Measurements on TiC (Fm-3m) find a shear modulus of 186 GPa (single crystal, 298 K, carbon-deficient, C/Ti 0.91) and a Young's modulus of 462 GPa (298 K). When TiC in P63/mmc is calculated with PBEsol, the density of states within about 0.2 eV of the Fermi level is 0.117 states/eV per atom, the shear modulus (Hill average) is 80.47 GPa, the Young's modulus (Hill average) is 213.8 GPa, the elastic constant C11 is 268.3 GPa, the elastic constant C12 is 218.2 GPa and the elastic constant C13 is 90.86 GPa.

We ran PBE+U on the Eu-Pd-Cd compound EuPdCd in No. 62 and found that its largest spin moment on one atom is 6.740 μB.

In experiments on Rh3Pb2Se2 (R-3m) at ambient pressure, the melting point is 1121 K (powder, DTA peak in sealed silica ampoule). When shandite-type Rh3Pb2Se2 (at 4 GPa) is calculated with PBEsol, the density of states within about 0.2 eV of the Fermi level is 0.458 states/eV per atom and the melting point is 1153 K.

When an ultrathin sheet of Cd2AsI is calculated with LDA (remark: doubtful), the electron affinity is 3.82 eV.

We ran GLLB-SC on ordered Mg0.5Cd0.5Te in No. 160 (-2% biaxial strain in the (0001) plane) and found that its computed band gap is 2.46 eV.

We ran HSE03 on an ultrathin sheet of bismuth telluride Bi2Te3 (+1% biaxial strain in its plane) and found that its computed band gap is 1.22 eV.

We ran HSE06@PBE on Si3As3N in No. 176 and found that its computed band gap is 0.83 eV.

We ran PBEsol on the palladium nickel germanide PdNi3Ge4 in No. 6 (-3% uniaxial strain along [100], other dimensions held) and found that its mean distance to the nearest neighbour is 2.343 Å, its shortest distance from Ge to its first shell of neighbours is 2.279 Å and its longest distance from Ge to its first shell of neighbours is 2.767 Å.